DFT results

1. YBaCuFeO5 (P4mm): MACE-MPA-0 (machine-learned potential) (remark: doubtful: it relaxed to a cell whose proportions differ from the given one's by over 8%) volume 13.7 A^3/atom
2. HfZrO4 (P21/m): SevenNet-l3i5 (machine-learned potential) volume 11.5 A^3/atom
3. Ga2SeTe2, 2D slab: DFT-r2SCAN (remark: doubtful) electron work function 5.53 eV
4. Mo2S3Te (Imm2), ε_[100] = -1.6%, uniaxial: DFT (LDA) (remark: doubtful: the gap is so narrow that the bands may be inverted) average electron effective mass 0.65 mₑ
5. Nb2Al3C4 (P63/mmc): DFT-PBEsol theoretical band-gap energy 0.00 eV
6. HfNbTi2O8 (Pmmm), +1% biaxial strain in the (001) plane: DFT-r2SCAN density of electronic states g(E) within roughly 0.4 eV on either side of the Fermi level 0.407 states/eV per atom, E_strained − E_unstrained 3.746 meV per atom, ⟨σ_∥⟩ (tension positive) 5.534 GPa
7. HfMn6Sn6 (P6/mmm), ε_[0001] = -0.75%, uniaxial: DFT-PBEsol volume 16.5 A^3/atom
8. CdZnS2 (P3m1), ε_[1-100] = +1.5%, uniaxial: WC average electron effective mass 0.13 mₑ
9. CsMgBr3 (P63/mmc), on the lattice of CsCdBr3: DFT-PBE theoretical E_g^dir 3.697 eV
10. MgZnO2 (P-4m2), -1.2% biaxial strain in the (001) plane: HSE06@PBE theoretical E_g^dir 3.611 eV; vs measured: MgZnO2 (alloy, P63mc): band gap = 4.5 eV (film)
11. WHfCAl (R3m): DFT-r2SCAN (remark: doubtful: it includes the strain energy of another functional's geometry) heat of formation -0.36 eV per atom
12. Ga2AlSb3 (Pm), ε_[001] = +1%, uniaxial: DFT-PBEsol E_strained − E_unstrained 0.709 meV per atom, uniaxial normal stress (compression negative) 0.881 GPa
13. wurtzite zinc(II) selenide (P6_3mc), +1.5% biaxial strain parallel to (0001), zero out-of-plane strain: HSE06@PBE theoretical band-gap energy 2.30 eV; vs measured: unstrained ZnSe (wurtzite, P63mc): band gap = 2.79 eV (300 K, direct)
14. thallium bismuth selenide (TlBiSe2) (R-3m): DFT-PBEsol volume 28.8 A^3/atom
15. CrFeAs2 (P-3m1), +0.5% biaxial strain parallel to (0001): DFT-PBE volume 15.1 A^3/atom
16. aluminum (Al): DFT-PBE density of electronic states g(E) within roughly 0.2 eV on either side of the Fermi level 0.383 states/eV per atom, avg. Fermi velocity v_F 14.92 10⁵ m/s, Hill shear modulus 33.23 GPa, VRH-averaged elastic modulus E 87.25 GPa, elastic stiffness constant C11 117.8 GPa, elastic stiffness constant C12 57.57 GPa; vs measured: shear modulus = 27 GPa (291 K), Young's modulus = 69 GPa (bulk), C11 = 108.2 GPa (single crystal, 293 K, isothermal), C12 = 61 GPa (fcc, single crystal, 298 K)
17. FeCd13 (C2/m): DFT-PBEsol a 11.83 Å, b lattice parameter 8.414 Å, unit cell dimension c 5.721 Å, density 9.025 g/cc, ⟨d_NN⟩ 2.860 Å, angle between the a and c axes of the conventional cell 101.4 deg
18. In2B2N3As (Cm): DFT-PBE volume 13.0 A^3/atom
19. MgZnZr2O6 (Cm): rSCAN (remark: doubtful) average electron effective mass 1.70 mₑ
20. TiVO4 (Imm2): WC (remark: doubtful: it includes the strain energy of another functional's geometry) relative total energy (I-4m2 phase taken as zero) 1.37 meV per atom
21. InGa2N3 (I-4m2), -2% biaxial strain parallel to (001): GW (G0W0 from PBE) theoretical band-gap energy 1.47 eV
22. Co3NiC2 (Pm): DFT-PBEsol a 4.292 Å, b lattice parameter 2.842 Å, unit cell dimension c 4.375 Å, density 8.076 g/cc, ⟨d_NN⟩ 1.869 Å, angle between the a and c axes of the conventional cell 91.06 deg
23. ScCu3In2O6 (C2/m), -0.8% biaxial strain parallel to (001): DFT-PBEsol average electron effective mass 0.61 mₑ
24. Ge5Si (Imm2), ε_[100] = -1%, uniaxial: DFT (LDA) (remark: without LO-TO splitting) ω_max(Γ) 399 cm-1
25. Rb3Na2Br5 (I4/mmm): PBE+D3(BJ) average electron effective mass 0.37 mₑ
26. LiLaSb2O7 (I-4m2): MACE-MPA-0 (machine-learned potential) volume 14.4 A^3/atom
27. TiSnS4 (P-3m1), +0.8% biaxial strain parallel to (0001): SevenNet-0+D3(BJ) (machine-learned potential) (remark: without LO-TO splitting) ω_max(Γ) 330 cm-1
28. TiMoS4 (P2/m), +1% biaxial strain in the (001) plane: DFT (LDA) density of electronic states g(E) within roughly 0.2 eV on either side of the Fermi level 0.545 states/eV per atom, E_strained − E_unstrained 2.328 meV per atom, ⟨σ_∥⟩ (tension positive) 1.949 GPa
29. NaPd4Sb2 (R-3m): DFT-r2SCAN density 8.243 g/cc, ⟨d_NN⟩ 2.713 Å, a 4.523 Å, unit cell dimension c 23.61 Å, mean first-shell distance ⟨R⟩ for the Pd site 2.785 Å
30. VSnSe4, sheet, +2% uniaxial strain along a shortest lattice vector: DFT-PBEsol a 3.533 Å, b lattice parameter 6.554 Å, ⟨d_NN⟩ 2.526 Å, distance between the outermost atomic planes 3.100 Å, shortest Se nearest-neighbour distance 2.468 Å, maximum distance from Se to its first-shell neighbors 2.715 Å
31. CuIn4 (Ccce): DFT-PBE volume 24.2 A^3/atom
32. Sr2ZnMoO6 (Fm-3m), +0.75% biaxial strain parallel to (110): DFT-PBEsol density 5.753 g/cc, ⟨d_NN⟩ 2.098 Å, shortest O nearest-neighbour distance 1.908 Å, maximum distance from O to its first-shell neighbors 2.072 Å, (110) out-of-plane strain -0.620 %